Calculated properties

HSE06 gives AlBaCa$_2$FO$_4$ [I4/mcm] a V/N of 13.4 Å^3/atom.
PBEsol predicts that pyrochlore Lu$_2$O$_7$V$_2$ [Fd$\bar{3}$m] (moments aligned ferromagnetically) has a V/N of 10.9 Å^3/atom.
MACE-MPA-0 (machine-learned potential) gives AsBrCd$_3$Cl$_2$ [Pm] a V/N of 35.3 Å^3/atom.
r²SCAN predicts that Co$_2$SnTi [P4/mmm] (-0.5% isotropic strain within the (001) plane) has a V/N of 14.2 Å^3/atom. Experimentally, unstrained Co2SnTi (Fm-3m) has a volume of 14.02 Å³/atom (diffraction).
r²SCAN gives PtRh$_2$Zr$_3$ [P4/mmm] a V/N of 18.0 Å^3/atom.
LDA gives β-InSe [P63/mmc] (at 1 GPa) a V/N of 27.9 Å^3/atom.
PBEsol gives Ag$_2$MgS$_2$Se$_2$Si [C2] a V/N of 22.7 Å^3/atom.
revTPSS gives Hg$_3$MgSe$_3$Te [Amm2] a V/N of 30.5 Å^3/atom.
PBEsol predicts that PbSe$_4$Sn$_2$Zn [Pmm2] has a V/N of 25.3 Å^3/atom.
PET-OMat-S (machine-learned potential) gives Cd5ZnS2Te4 [Cm] (+1.5% biaxial strain in the (001) plane) a V/N of 32.1 Å^3/atom.
PBEsol gives CoPt3 [Pm-3m] a V/N of 14.0 Å^3/atom. In experiments on it, the volume is 14.06 Å³/atom (diffraction).
SOGGA predicts that B19 TiPd [Pmma] (+0.5% uniaxial strain along [001]) has a V/N of 15.0 Å^3/atom. Measurements on unstrained TiPd (Pm-3m) find a volume of 16.08 Å³/atom (diffraction).
PBEsol predicts that AlO$_6$Sr$_2$Ta [P4/mmm] (relaxed from P4/mmm polymorph 1) has a V/N of 11.9 Å^3/atom.
r2SCAN+D3(BJ)-ATM gives AlNb$_2$Ru$_4$Ti [R$\bar{3}$m] (+2% isotropic strain within the (0001) plane) a V/N of 15.1 Å^3/atom.
rev-vdW-DF2 gives BiGe$_2$NbO$_6$ [R3] a V/N of 16.2 Å^3/atom.
HSE06 predicts that Hg$_2$S$_5$Se$_2$Zn$_5$ [R3m] has a V/N of 22.5 Å^3/atom.